Simulation summary

According to r²SCAN, orthorhombic CoNi2Si6 [Immm] (under 2.5 GPa) has an a of 3.758 angstrom, a b of 5.323 angstrom, a c of 11.26 angstrom, a crystal density of 5.083 g/cc and an average nearest-neighbor distance of 2.290 angstrom.
At the GGA-PBEsol level, VC [P-6m2] (+2% biaxial strain in the (0001) plane) (remark: without LO-TO splitting) shows an ω_max(Γ) of 514 cm⁻¹.
At the GGA-PBEsol level, cubic SrCaSn2O6 [Fm-3m] (under 5 GPa) shows an atomic volume of 12.8 Å3/atom.
According to r²SCAN+rVV10, tetragonal CuSe (cupric selenide) [P4/nmm] (-0.8% [110] uniaxial strain) has a near-Fermi-level density of states (DOS, window half-width ≈ 0.2 eV) of 0.680 states/eV per atom, a mean magnitude of the group velocity on the Fermi surface of 4.632 10⁵ m/s, an energy difference ΔE with respect to the unstrained lattice of 0.299 meV/atom and a longitudinal stress in uniaxial tension (+) or compression (−) of -0.470 GPa.
According to MACE-MPA-0 (machine-learned potential), orthorhombic TaRuIrCo [Pmmm] has a VRH shear modulus G of 145.3 GPa, a Young's modulus (Voigt–Reuss–Hill average) of 375.1 GPa, a Voigt-Reuss-Hill Poisson ratio ν_VRH of 0.290, an isotropic aggregate VP of 5.601 km s⁻¹, a speed of sound (shear waves, polycrystal) of 3.045 km s⁻¹ and a Debye temperature derived from elastic moduli of 418.4 K.
At the HSE level, a 2D slab of SnSe2 (stannic selenide) shows a theoretical Eg (direct) of 1.833 eV.
According to optB88-vdW, a 2D slab of Sb2S3 (antimony(III) sulfide) (in-plane εxx = εyy = -0.75%) has an ionization potential of 5.61 eV.
According to PBE+D3(BJ), hexagonal Ga2TeSe [P-6m2] (-0.8% [1-100] uniaxial strain) has a lowest zone-centre optic mode frequency (negative when imaginary) of 20.17 cm⁻¹.
According to GGA-PBEsol, orthorhombic PbGeSSe [Pmn2_1] (under +4.5% shear between [001] and [100]) has an average nearest-neighbor distance of 2.669 angstrom, a minimum first-shell distance around Pb of 2.804 angstrom and a distance from Pb to its farthest first-shell neighbor of 3.151 angstrom.
According to Tersoff (force field), trigonal GeSi2 [P-3m1] (-2.4% (0001) biaxial strain) has an energy difference ΔE with respect to the unstrained lattice of 15.90 meV/atom and a mean in-plane stress σ∥ (positive = tensile) of -5.223 GPa.
According to PET-OMAD-S (machine-learned potential), trigonal InGaSb2 [P3m1] (-3% [1-100] uniaxial strain) has an energy difference ΔE with respect to the unstrained lattice of 4.911 meV/atom and a longitudinal stress in uniaxial tension (+) or compression (−) of -1.642 GPa.
At the DFT-LDA level, monoclinic MgGeO2 [C2/m] (under 10 GPa) shows a mh* (harmonic average over directions) of 0.606 m₀.
At the r²SCAN level, orthorhombic Co3Al2GeO8 [Imm2] shows a magnetic moment per atom of 0.21 Bohr magnetons per atom.
According to GGA-PBE, rhombohedral In6GaSb7 [R3m] (+1.6% (0001) biaxial strain) has an a of 4.726 angstrom, a c of 79.07 angstrom, a crystal density of 5.246 g/cc, an average nearest-neighbor distance of 2.847 angstrom, a minimum first-shell distance around Ga of 2.705 angstrom and a distance from Ga to its farthest first-shell neighbor of 2.833 angstrom.
According to GGA-PBEsol, InAl4P2As3 [R3m] (-1% uniaxial strain along [0001]) has a mean lateral strain ε_lat of 0.227 %.
According to PBE+D3(BJ), tetragonal Li2Be2CTe [P4mm] has an enthalpy of formation of -0.09 eV/atom.
At the GGA-PBEsol level, 3R-silver indium oxide (-2.4% (10-10) biaxial strain) shows an energy difference ΔE with respect to the unstrained lattice of 14.23 meV/atom and a mean in-plane stress σ∥ (positive = tensile) of -6.667 GPa.
According to GGA-PBE, Cr3Si-type V3Ge has an atomic volume of 13.5 Å3/atom. Experiment gives it a volume of 13.48 Å³/atom (diffraction).
At the GGA-PBEsol level, cubic TiO2 (titanium(IV) oxide) [Fd-3m] (-1.5% (110) biaxial strain) shows an atomic volume of 24.0 Å3/atom. As measured, unstrained TiO2 (P42/mnm) has a volume of 10.40 Å³/atom (diffraction).
According to GGA-PBEsol, rhombohedral CuAlO2 (copper(I) aluminate) [R-3m] has an atomic volume of 9.2 Å3/atom. When it is measured, the volume is 10.04 Å³/atom (diffraction).
According to GGA-PBEsol, Ti3Mo2Cu5 [P3m1] has a theoretical VBM–CBM gap of 0.00 eV.
According to GGA-PBEsol, monoclinic AlB3N4 [Pm] (-1% [100] uniaxial strain) has a theoretical VBM–CBM gap of 2.57 eV.
According to HSEsol, HfSiO4 [P-6m2] (-1% biaxial strain in the (10-10) plane) has a theoretical Eg (direct) of 6.385 eV.
According to GGA-PBEsol, half-Heusler YNiBi (+1.5% (001) biaxial strain) (remark: doubtful: the gap is so narrow that the bands may be crossed or inverted) has a theoretical VBM–CBM gap of 0.11 eV.